Computed values

Sn2SSe (space group Amm2), atomically thin sheet, 3 monolayers by DFT-LDA -> calculated band gap 0.6 eV
Al4InGaSe6, sheet by r2SCAN meta-GGA -> calculated band gap 2.3 eV
Al5InN6 (10-10) surface (space group P31m), thickness t = 14.4 Å by HSE06@PBE -> calculated band gap 3.7 eV
Sc2GeSiO7 (space group Cm) by r2SCAN meta-GGA -> calculated band gap 5.1 eV
MgZn5O6 (space group P31m) by HSE06@PBE -> calculated band gap 2.9 eV
B2NP (space group Cm) by r2SCAN meta-GGA -> calculated band gap 0.0 eV
ZrSeS, atomically thin sheet by HSEsol -> calculated band gap 1.3 eV
VSn2SSe5, atomically thin sheet by DFT (PBE) -> calculated band gap 0.0 eV
In4SiGe3O14 (space group R-3m) by PBE+D3(BJ) -> calculated band gap 1.1 eV
Pt4Tl2Bi3I3 (space group Cm), atomically thin sheet, 2 monolayers by DFT-LDA -> calculated band gap 0.6 eV
LaFe2P2, film, in (101) orientation,, approximately 7 Å thick, indexed in the ordered unit cell, with N on the outermost P sites by DFT (PBEsol) -> calculated band gap 0.0 eV
SnSi3 (space group Cm) by DFT (PBE) -> calculated band gap 0.2 eV
cubic strontium difluoride (111) surface (space group Fm-3m), thickness t = 10.2 Å by PW91 -> calculated band gap 6.3 eV
TaNb3As4O20 (space group Pm) by HSE06@PBE -> calculated band gap 4.4 eV
skippenite (Bi2Se2Te) (space group R-3m) by HSE06@PBE -> calculated band gap 0.9 eV [measured: Bi2Se2Te (alloy, R-3m): band gap 0.25 eV (ARPES at 10-80 K)]
ZrSiC2 (space group P63mc) by PBE0@PBE -> calculated band gap 2.2 eV
MgZnPI (space group P3m1) by HSE06 hybrid DFT -> calculated band gap 1.7 eV
CoCu2 (space group I4/mmm), (001) surface, 11.2 Å film by RPBE -> calculated band gap 0.0 eV
In3GaSe4 (space group Cm), sheet, 2 layers by HSE06@PBE -> calculated band gap 1.7 eV
rutile TiO2 (space group P42/mnm) by DFT (PBEsol) -> calculated band gap 1.8 eV [measured: band gap 3.02 eV (rutile)]
WSSe, atomically thin sheet by HSE06@PBE -> calculated band gap 2.3 eV
InGaAs2 (space group Cm) by HSE06 hybrid DFT -> calculated band gap 0.6 eV [measured: Ga0.5In0.5As (alloy, F-43m): band gap 0.72 eV (polycrystal, 300 K, direct, n = 5e16 to 2.5e18 cm-3, photoconductivity)]
WMoO6 (space group Pmn21), sheet, 1 layer by DFT (PBE) -> calculated band gap 1.1 eV
InP (indium(III) phosphide) (space group P4/nmm), atomically thin sheet, 2 monolayers by PBE+D3(BJ) -> calculated band gap 0.0 eV [measured: bulk InP (F-43m): band gap 1.35 eV (300 K)]